- TaTiY₂Si₂ in P4̄m2, No. 115: DFT (r2SCAN) atomic volume 20.6 Å^3/atom
- GaTa₂ in I4/mcm, No. 140: DFT (r2SCAN) atomic volume 16.8 Å^3/atom
- Ga₂Zn₉Ca₃ in Immm, No. 71: DFT (r2SCAN) atomic volume 18.3 Å^3/atom
- PtNi₅Te₁₂ in C2/m, No. 12: r²SCAN+rVV10 atomic volume 23.8 Å^3/atom
- Ag₃PO₄ (silver phosphate) in Pmn2₁, No. 31: DFT (r2SCAN) atomic volume 13.8 Å^3/atom; vs observed: Ag3PO4 (P-43n): volume = 13.68 Å³/atom (diffraction)
- Ag₂Ba₂SbP in P6̄m2, No. 187: r²SCAN+rVV10 atomic volume 28.5 Å^3/atom
- UMn₂CeO₈ in I4̄, No. 82: r²SCAN+U atomic volume 12.2 Å^3/atom
- RhCdRbCl₆ in P312, No. 149: r²SCAN+rVV10 atomic volume 28.8 Å^3/atom
- Cu₆BaP₄ in I4/mmm, No. 139: DFT (r2SCAN) atomic volume 16.2 Å^3/atom
- CsNaSnF6 in Pbcn: DFT (r2SCAN) atomic volume 17.2 Å^3/atom; vs observed: volume = 17.40 Å³/atom (diffraction)
- CrTiB₄ in Immm, No. 71: DFT (r2SCAN) atomic volume 8.2 Å^3/atom
- Pd₆TiY in P4/mmm, No. 123: DFT (r2SCAN) atomic volume 15.9 Å^3/atom
- SnRhCa₂Ge in C2/m, No. 12: DFT (r2SCAN) atomic volume 23.4 Å^3/atom
- Pd₂SbTe₃ in P3̄m1, No. 164: DFT (r2SCAN) atomic volume 24.7 Å^3/atom
- AuRuLa₂ in P2/m, No. 10: DFT (r2SCAN) atomic volume 24.9 Å^3/atom
- RhFeV₂ in P4/mmm, No. 123: DFT (r2SCAN) atomic volume 13.2 Å^3/atom
- Ga₃Nb₂Zr₄N₃ in C2/c, No. 15: DFT (r2SCAN) atomic volume 15.3 Å^3/atom
- Np₂InF₈ in C2/m, No. 12: DFT (r2SCAN) atomic volume 15.8 Å^3/atom
- MnNiRbS₃ in P2₁/m, No. 11: DFT (r2SCAN) atomic volume 22.8 Å^3/atom
- In₂Ni₂Mg₃ in R3̄m, No. 166: DFT (r2SCAN) atomic volume 17.6 Å^3/atom
- Zn₂Cu₄VSc in P4/mmm, No. 123: DFT (r2SCAN) atomic volume 13.5 Å^3/atom
- PbNpIrO6 in P-31c: DFT (r2SCAN) atomic volume 15.1 Å^3/atom
- BiAgLa₂S₅ in Pnma, No. 62: DFT (r2SCAN) atomic volume 23.9 Å^3/atom
- Al₂Au₄Ca₃ in C2/m, No. 12: DFT (r2SCAN) atomic volume 22.1 Å^3/atom